DFT results

1. WN (P63mc, No. 186): rev-vdW-DF2 K0 309 GPa; vs observed: WN (P-6m2): bulk modulus = 342 GPa (powder, hydrostatic volume compression)
2. half-Heusler LiZnN: CHGNet 0.3.0 (machine-learned potential) K0 126 GPa